Ge2NBr in Pmn2_1 by LDA (remark: doubtful: it includes the strain energy of another functional's geometry) => E_form -0.25 eV atom⁻¹
SnGePCl in Pmn2_1, 2D sheet, 2 layers by HSE06@PBE => ionization potential (IP) 5.80 eV
antiferrodistortive STO (100), 8.3 Å film by PBE => ionization potential (IP) 6.07 eV [expt.: SrTiO3 (cubic perovskite, Pm-3m): ionisation energy = 7.5 eV ((001) face, photoelectron spectroscopy)]
ordered Ga0.6Al0.4As0.2Sb0.8 in Imm2 by PET-OMAD-S (machine-learned potential) => atomic volume 27.5 A^3/atom
BiSbTe3 in R3m by HSE06+D3(BJ) => calculated direct gap Eg,dir 0.315 eV
MoSeTe in Cm, sheet, 1 layer by r²SCAN (remark: doubtful) => conduction band minimum below the vacuum level 3.57 eV
scheelite strontium tungstate in I4_1/a by HSEsol => calculated widest band gap in the vicinity of the Fermi level 5.899 eV, calculated energy gap between occupied and unoccupied states 5.899 eV
GdYAl2O6 in R32 by HSEsol => magnetic moment per atom 0.70 μ_B/atom
CdNi2Br6 in C2/m, 2D sheet, 2 layers by rev-vdW-DF2 => mean nearest-neighbor separation 2.567 Å, vertical distance between the top and bottom atoms 9.341 Å, average spacing between adjacent layers 6.197 Å
Cd3HgSeTe3 in R3m by PET-MAD-S 1.6 (machine-learned potential) => atomic volume 33.7 A^3/atom
ordered In0.2Ga0.8 (100) in P4/nbm, 5.7 Å film by PBEsol => vacuum work function 4.31 eV
ordered Ba0.5Sr0.5Hf0.5Ti0.5O3 in F-43m by PBE => a 8.155 Å
Ga2Ge2O7 (001) in C2/c, 4.6 Å film by SCAN => calculated energy gap 3.13 eV
Zn2PBr in P3m1 by PBE+D3(BJ) => E_form -0.41 eV atom⁻¹
BeGePAs (11-20) in R3m, 9.4 Å film by r2SCAN+D3(BJ) (remark: doubtful: it includes the strain energy of another functional's geometry) => surface energy per unit area 1.05 J/m^2
Ga4Al2Sb3N3 in Pm by r²SCAN (remark: doubtful: it includes the strain energy of another functional's geometry) => E_form -0.30 eV atom⁻¹